| formula | space group | case | method | remark | result | experiment |
|---|---|---|---|---|---|---|
| ordered Ge$_{0.75}$Si$_{0.25}$ | C2/m, No. 12 | - | GFN1-xTB (tight binding) | without LO-TO splitting | highest zone-center phonon frequency 384 cm⁻¹ | - |
| LaSO | Cmce, No. 64 | -1.5% uniaxial deformation along [100] | DFT (PBEsol) | doubtful | hole mass (harmonic mean over directions) 0.946 m_e | - |
| Cu2Al3 | P-3m1 | -0.8% biaxial strain in the (0001) plane | DFT (PBE) | - | volume 14.8 Å³ per atom | - |
| CuCrO$_2$ | C2/m, No. 12 | +1.6% uniaxial deformation along [001] | LDA+U | - | largest spin moment on one atom 2.837 μB | CuCrO2 (R-3m): ordered moment 2.8 μB (for Cr, give or take 0.2, the largest moment of an elliptical helix, at 5 K, by neutron diffraction, on a single crystal) |
| La$_2$Co$_3$Cu$_3$ | Pmmm, No. 47 | +2.4% equibiaxial strain in (001), other strain components zero | PET-OMat-S (machine-learned potential) | - | energy relative to the unstrained cell 10.76 meV/atom; mean in-plane stress, positive in tension 4.198 GPa | - |
| Ba$_2$SnTiO$_6$ | Pmm2, No. 25 | - | hybrid DFT (HSE06) | - | calculated band gap 3.58 eV | - |
| vacancy-ordered double perovskite Cs$_2$SnBr$_6$ | - | - | DFT (LDA) | - | lowest optical phonon at the zone centre (negative if imaginary) 36.64 cm⁻¹ | - |
| Ca$_2$TiCrO$_6$ | P4/mmm, No. 123 | at a pressure of 4 GPa | DFT (PBEsol) | - | density of states within about 0.2 eV of the Fermi level 0.295 states/eV per atom; spin polarisation near the Fermi level 95.53 %; largest spin moment on one atom 1.760 μB | - |
| SnBiSbSe$_4$ | - | sheet | LAK | - | calculated band gap 0.95 eV | - |
| Sc2PI3 | P4/mmm | - | BLYP | without LO-TO splitting | highest zone-center phonon frequency 234 cm⁻¹ | - |
| ordered Ba$_{0.5}$Sr$_{0.5}$ZrO$_3$ | Amm2, No. 38 | - | DFT (PBEsol) | - | lattice constant a 8.318 Å; lattice constant b 5.884 Å; lattice constant c 5.898 Å; density 5.792 g/cm³; mean distance to the nearest neighbour 2.212 Å; shortest distance from Zr to its first shell of neighbours 2.056 Å | - |
| Fe3Cu5 | Pmm2 | - | EAM (force field) | without LO-TO splitting | highest zone-center phonon frequency 279 cm⁻¹ | - |
| ordered Ta$_{0.25}$Nb$_{0.75}$P | Pm, No. 6 | +1% uniaxial deformation along [001], cell otherwise fixed | DFT (r2SCAN) | - | density of states within about 0.2 eV of the Fermi level 0.639 states/eV per atom | - |
| MnSnTa$_2$O$_8$ | C2/m, No. 12 | ferromagnetic | vdW-DF-cx | - | net magnetic moment 0.42 μB per atom | - |
| ZnAuAlO4 | R3m | - | DFT (PBEsol) | - | volume 11.3 Å³ per atom | - |
| ordered Ge$_{0.5}$Si$_{0.5}$O$_2$ | F$\bar{4}$3m, No. 216 | at a pressure of 1.5 GPa | DFT (PBE) | - | calculated band gap 4.02 eV | - |
| Ta$_3$WSi$_2$ | C2, No. 5 | strained +2.4% in shear between [001] and [010] | DFT (PBE) | - | density of states within about 0.4 eV of the Fermi level 0.634 states/eV per atom; energy relative to the unstrained cell 3.248 meV/atom; shear stress 2.790 GPa | - |
| BiAsO4 | I-4 | - | DFT (PBEsol) | - | lattice constant a 5.851 Å; lattice constant c 8.270 Å; density 4.082 g/cm³; mean distance to the nearest neighbour 1.800 Å; shortest distance from As to its first shell of neighbours 1.717 Å; longest distance from As to its first shell of neighbours 1.717 Å | BiAsO4 (monoclinic, P21/c): density 7.14 g/cm³ (298 K) |
| Fe3In2 | R-3m | +1% biaxial strain in the (0001) plane | DFT (r2SCAN) | - | calculated band gap 0.00 eV | - |
| Nb$_3$C$_2$ | P6$_3$/mmc, No. 194 | - | DFT (PBEsol) | - | volume 13.1 Å³ per atom | - |
| Mg2Cd2S3Se | P3m1 | - | SevenNet-l3i5 (machine-learned potential) | - | formation energy -1.00 eV per atom | - |
| Hf2TiNb3N6 | P3m1 | -1.5% uniaxial strain along [11-20] | PET-OMAD-S (machine-learned potential) | - | energy relative to the unstrained cell 2.586 meV/atom; uniaxial stress, positive in tension -5.085 GPa | - |
| GeHf$_5$N$_8$ | I$\bar{4}$, No. 82 | - | DFT (PBE) | doubtful: the cell is unstable against strain in DFT | elastic constant C11 136.5 GPa; elastic constant C12 144.7 GPa; elastic constant C13 68.21 GPa; elastic constant C33 69.14 GPa; elastic constant C44 50.74 GPa | - |
| Al$_2$NP | P3m1, No. 156 | - | AM05 | doubtful | shear modulus (Hill average) 55.75 GPa; Young's modulus (Hill average) 144.1 GPa; elastic constant C11 183.5 GPa; elastic constant C12 80.50 GPa; elastic constant C13 67.77 GPa; elastic constant C33 249.9 GPa | - |